| crystal | space group | case | functional | remark | top zone-centre optical mode [cm-1] | measured |
|---|---|---|---|---|---|---|
| rhombohedral GaZnNiSr | R3m, no. 160 | - | PBEsol | without LO-TO splitting | 236 | - |
| rhombohedral Co3IrNb2 | R-3m, no. 166 | - | PET-OMat-S (machine-learned potential) | without LO-TO splitting | 340 | - |
| tetragonal CdK2Cl2Br2 | I4/mmm, no. 139 | - | r²SCAN | without LO-TO splitting | 259 | - |
| tetragonal PtZrO4 | I4_1md, no. 109 | at the lattice parameters of TiPtO4 | r²SCAN | without LO-TO splitting | 900 | - |
| orthorhombic Al4RhRu3 | Pmmm, no. 47 | - | MACE-MPA-0 (machine-learned potential) | without LO-TO splitting | 328 | - |
| CaZnPH | R-3m | - | SevenNet-l3i5 (machine-learned potential) | without LO-TO splitting | 1199 | - |
| trigonal KGeSb | P3m1, no. 156 | - | PBEsol | without LO-TO splitting | 216 | - |
| rhombohedral Ni3Li2Si | R-3m, no. 166 | - | r²SCAN | without LO-TO splitting | 459 | - |
| orthorhombic Ag4PdNi | Pmmm, no. 47 | at the lattice parameters of PtPdAg4 | r²SCAN | without LO-TO splitting | 168 | - |
| monoclinic Cd2CaK2Te4 | C2/m, no. 12 | - | r²SCAN | without LO-TO splitting | 197 | - |
| trigonal Ga2In2Sb3As | P3m1, no. 156 | (0001) in-plane biaxial strain of -3% | PET-MAD-S 1.6 (machine-learned potential) | without LO-TO splitting | 228 | - |
| hexagonal PdCo3Ni2 | P-6m2, no. 187 | -1.5% biaxial strain parallel to (11-20), zero out-of-plane strain | r²SCAN | without LO-TO splitting | 317 | - |
| hexagonal Al5C3N | P6_3mc, no. 186 | +3% biaxial strain parallel to (10-10), zero out-of-plane strain | PBEsol | without LO-TO splitting | 793 | unstrained Al5C3N (P63mc): highest zone-centre phonon 855 cm⁻¹ (powder, Raman backscattering) |
| monoclinic La6Te4SO | C2/m, no. 12 | - | r²SCAN | without LO-TO splitting | 254 | - |
| orthorhombic PbCdCu2S2Te2 | Fmm2, no. 42 | at 2 gigapascals | MACE-MPA-0 (machine-learned potential) | without LO-TO splitting | 271 | - |
| Pt4Cu | I4/mmm | - | PBEsol | without LO-TO splitting | 232 | - |
| cubic NO2 | - | - | r2SCAN+D3(BJ) | without LO-TO splitting | 1799 | highest zone-centre phonon 1724 cm⁻¹ (Raman) |
| trigonal Zn2NaCsP2 | P-3m1, no. 164 | - | PBEsol | without LO-TO splitting | 331 | - |
| tetragonal Au2NbCd | P4/mmm, no. 123 | - | r²SCAN | without LO-TO splitting | 186 | - |
| CaTi2Au3 | P4/mmm | - | PBEsol | without LO-TO splitting | 210 | - |
| monoclinic Cu3AsTe2Se2 | C2, no. 5 | - | r²SCAN | without LO-TO splitting | 208 | - |
| rhombohedral K4SSe | R-3m, no. 166 | - | PET-OMAD-S+D3(BJ) (machine-learned potential) | without LO-TO splitting | 189 | - |
| rhombohedral HfNa2SeO6 | R-3, no. 148 | - | HSE06 | without LO-TO splitting | 895 | - |
| BaSrAu4 | P6/mmm | - | PET-OMat-S (machine-learned potential) | without LO-TO splitting | 117 | - |